First-principles data

Formula & Space group & Case & Functional & Remark & Result & measured \\
\hline
NbP (niobium phosphide) & I41md & - & LDA & - & volume 15.3 Å³ per atom & - \\
CoAgAl & I4mm & - & revPBE & - & density of states within about 0.2 eV of the Fermi level 0.515 states/eV per atom; mean Fermi velocity 4.095 10⁵ m/s & - \\
Cs2Pb2Cl3Br3 & P4mm & at 2 GPa & HSE06@PBE & - & calculated band gap 2.62 eV & CsPbBr1.5Cl1.5 (alloy, Pnma) at ambient pressure: band gap 2.72 eV \\
alpha-sodium hydroxide & Cmcm & biaxially strained by +4.5% in the (001) plane & PBEsol & doubtful & hole mass (harmonic mean over directions) 1.324 m_e & - \\
ordered W0.5Mo0.5N & P3m1 & biaxially strained by -1% in the (10-10) plane & PBE & - & volume 11.8 Å³ per atom & - \\
ordered In0.75Al0.25P & R3m & biaxially strained by +2% in the (0001) plane & PBEsol & doubtful & static dielectric constant 13.8 & - \\
InGaPSb & R3m & -2.4% uniaxial strain along [0001], other dimensions held & PBE & - & density of states within about 0.2 eV of the Fermi level 0.139 states/eV per atom & - \\
CoNi2B3 & C2/m & - & r2SCAN & - & lattice constant a 7.241 Å; lattice constant b 2.902 Å; lattice constant c 8.912 Å; density 7.403 g/cm³; mean distance to the nearest neighbour 1.927 Å; β of the conventional cell 90.14 ° & - \\
Au2ZnSiS4 & I-42m & at 6 GPa & r2SCAN & - & change in volume -6.328 % & - \\
ordered MgSe0.2Te0.8 & R3m & - & MACE-MPA-0 (machine-learned potential) & - & shear modulus (Hill average) 12.91 GPa; Young's modulus (Hill average) 34.89 GPa; elastic constant C11 60.04 GPa; elastic constant C12 30.41 GPa; elastic constant C13 26.26 GPa; elastic constant C33 65.74 GPa & - \\
SbTaSe4 & Cmmm & - & PBEsol & - & volume 26.3 Å³ per atom & - \\
In2GaTe2S2 & Pm & - & LDA & - & density of states within about 0.4 eV of the Fermi level 0.278 states/eV per atom & - \\
Ba2CaWO6 (barium calcium tungstate) & I4/m & biaxially strained by -1.5% in the (110) plane & r2SCAN & doubtful & hole mass (harmonic mean over directions) 2.492 m_e & - \\
ordered Zr0.25Ti0.75O2 & C222 & biaxially strained by +1.5% in the (010) plane & PET-OMat-S (machine-learned potential) & - & energy relative to the unstrained cell 4.676 meV/atom; mean in-plane stress, positive in tension 3.990 GPa & - \\
CsAgF3 & I4/mcm & biaxially strained by +0.8% in the (001) plane & vdW-DF-cx & - & volume 17.6 Å³ per atom & unstrained CsAgF3 (I4/mcm): volume 17.94 Å³/atom (diffraction) \\
Pt2Ru2GeSi3 & Pm & - & PET-OMat-S (machine-learned potential) & - & volume 14.8 Å³ per atom & - \\
ordered Si0.5Ge0.125Sn0.375 & P2 & - & GFN1-xTB (tight binding) & - & lowest optical phonon at the zone centre (negative if imaginary) 29.53 cm⁻¹ & - \\
NbAs (niobium arsenide) & I41md & - & PET-OMAD-S (machine-learned potential) & - & bulk modulus 155 GPa & bulk modulus 179.6 GPa (tetragonal, powder, 300 K, high-pressure XRD) \\
CuNi3 & Pm-3m & - & PBEsol & - & magnetic moment 0.36 μB per atom & - \\
rock-salt NaF & Fm-3m & +1% biaxial strain in the (001) plane & MACE-MPA-0 (machine-learned potential) & - & energy relative to the unstrained cell 0.694 meV/atom; mean in-plane stress, positive in tension 0.819 GPa & - \\
ordered Na0.5Li0.5Cl & P4/mmm & biaxially strained by -4.5% in the (001) plane & PBE & without LO-TO splitting & highest zone-center phonon 282 cm⁻¹ & - \\
MnAu2 & I4/mmm & - & LDA & doubtful: it includes the strain energy of another functional's geometry & formation energy 0.14 eV per atom & - \\
TaAs2 (tantalum diarsenide) & C2/m & - & PBE & - & volume 18.3 Å³ per atom & - \\
Ru3Sb & Pmmn & - & SCAN & - & density of states within about 0.2 eV of the Fermi level 0.889 states/eV per atom & - \\